DFT results

β-TeO3 was studied in PBE (remark: doubtful), where its atomic volume equals 12 Å3/atom. Experimentally, it has a volume of 11.27 Å³/atom (diffraction).